Computed values

rhombohedral K1 La1 O2 [R-3m, no. 166] by r2SCAN => volume 18.6 Å³/atom [observed: volume = 18.49 Å³/atom (diffraction)]
rhombohedral GaF<sub>3</sub>(11-20) on a tetragonal MgF<sub>2</sub>(101) substrate by r2SCAN+rVV10 with HSE06 band edges => valence offset (film less substrate) -0.884 eV, conduction offset (film less substrate) -2.75 eV
tetragonal Ga4 N1 Ti8 [P4/mbm, no. 127] by r2SCAN => calculated band gap 0.00 eV
cubic LiBr(100) on top of rhombohedral NaErS<sub>2</sub>(10-14) by r2SCAN+rVV10 => work of separation 0.784 J/m², shortest distance across 2.52 Å, interface dipole 0.263 eV